Computed values

compound, symmetry, system, method, remark, average volume per atom [A^3/atom], lab value
1T-silicon ditelluride, -, -1.5% uniaxial strain along [11-20], r²SCAN+D3(BJ), -, 27.6, -
Hf-Fe compound HfFe2, "Fd-3m, No. 227", spins parallel, DFT (r2SCAN), -, 14.5, -
L10 IrTi, -, -, DFT-PBEsol, -, 14.6, volume = 15.21 Å³/atom (diffraction)
α-quartz germanium(IV) oxide, "P3121, No. 152", -, DFT-PBEsol, -, 13.6, "volume = 13.54 Å³/atom (298 K, diffraction)"
strontium lanthanum ruthenium oxide Sr2LaRuO6, "P-1, No. 2", -, DFT-PBEsol, -, 14.5, -
WHfSi2C4, "P3m1, No. 156", P3m1 order with 10% unlike pairs, DFT (r2SCAN), -, 12.3, -
cesium rhenium fluoride CsReF6, "R-3m, No. 166", -, DFT-PBEsol, -, 18.8, CsReF6 (R-3): volume = 18.11 Å³/atom (diffraction)
Pb3MgSe2Te2, "R3m, No. 160", -2% biaxial strain in the (10-10) plane, DFT-PBEsol, -, 28.3, -
niobium indium gallium carbide Nb4InGaC2, "P-6m2, No. 187", -0.8% biaxial strain in the (0001) plane, DFT (r2SCAN), -, 15.0, -
zinc mercury vanadium oxide ZnHgV2O7, "C2/m, No. 12", C2 order with 67% unlike pairs, DFT-PBEsol, -, 13.2, -
barium chromium oxide BaCr2O5, "Pmmn, No. 59", +3% uniaxial strain along [001], MACE-MPA-0 (machine-learned potential), doubtful: this method may have relaxed the cell to another structure than the given one, 15.2, -
Mo-Cr compound Mo11Cr, "Cmmm, No. 65", -, PET-OMat-S (machine-learned potential), -, 15.5, -